Calculated properties

NpAg3I2Cl6 (#12) by r²SCAN+rVV10 -> volume 27.8 Å³/atom
In2BaP2 (#166) by r²SCAN+rVV10 -> volume 27.8 Å³/atom [expt.: In2BaP2 (P21/m): volume = 26.92 Å³/atom (90 K, diffraction)]
AlAuZr (#216) by r²SCAN -> volume 20.8 Å³/atom
Hf2ZrNiPd3As4 (Pm) by r²SCAN -> volume 17.5 Å³/atom
Zr3GaC (Cmcm) by r²SCAN -> volume 17.8 Å³/atom
Mn6Zn3O16 (#4) by r²SCAN+U -> volume 10.9 Å³/atom
Ni6CoTa (#123) by r²SCAN -> volume 11.4 Å³/atom
AuCr4V5 (#123) by r²SCAN -> volume 13.4 Å³/atom
Mg2AgRbF6 (#123) by r²SCAN -> volume 12.7 Å³/atom
La3AsO6 (#36) by r²SCAN -> volume 17.0 Å³/atom
Ac2NdCs3Te6 (#12) by r²SCAN+rVV10 -> volume 44.1 Å³/atom
AgNaKCl3 (#11) by r²SCAN+rVV10 -> volume 25.1 Å³/atom
ZnPd5V (#123) by r²SCAN -> volume 15.3 Å³/atom
La5NS4 (#166) by r²SCAN -> volume 24.0 Å³/atom
CaSr5Ba2 (#55) by r²SCAN -> volume 57.2 Å³/atom
SiC2N6H12F6 (#12) by r²SCAN+rVV10 -> volume 8.9 Å³/atom [expt.: volume = 9.50 Å³/atom (293 K, diffraction)]